Simulation summary

Q: What does HSE06 hybrid DFT give for LaAgZnAs2 (P3m1)?
A: The theoretical band gap is 0.79 eV.

Task: estimate the HSE06 hybrid DFT result for Rb2Ba2O3 (C2/m).
Answer: theoretical band gap 2.04 eV

Experiment gives BeSe (F-43m) a band gap of 4.3 eV (adamantine, 300 K).
Task: estimate the r2SCAN meta-GGA result for zinc-blende BeSe (F-43m).
Answer: theoretical band gap 3.12 eV

Q: What does HSE06 hybrid DFT give for usovite (Ba₂CaMgAl₂F₁₄)?
A: The theoretical band gap is 9.75 eV.

Measurements on Cd5Te4Se (alloy, F-43m) find a band gap of 1.43 eV (photoluminescence).
Q: What does HSE06 hybrid DFT give for Cd5Te4Se (P3m1)?
A: The theoretical band gap is 1.17 eV.

Task: estimate the HSE06+D3 result for TiGeO₃ (R3̄).
Answer: theoretical band gap 1.93 eV

Task: estimate the HSE06 hybrid DFT result for Zn₂HfO₄ (C2/m).
Answer: theoretical band gap 4.59 eV

Q: What does GW (G₀W₀@r2SCAN) give for K₂C₂O₄ (Pbam)?
A: The theoretical band gap is 6.68 eV.

Task: estimate the r2SCAN+D4 result for C₁₄H₉N₂Cl (P2₁).
Answer: theoretical band gap 2.64 eV

Q: What does r2SCAN meta-GGA give for La2Mn3CuGe4 (P-4m2)?
A: The theoretical band gap is 0.00 eV.

Task: estimate the r2SCANh result for SrCa4O5 (C2/m).
Answer: theoretical band gap 4.95 eV

Q: What does HSE06 hybrid DFT give for Ba₃SrI₈ (I4/mmm)?
A: The theoretical band gap is 4.16 eV.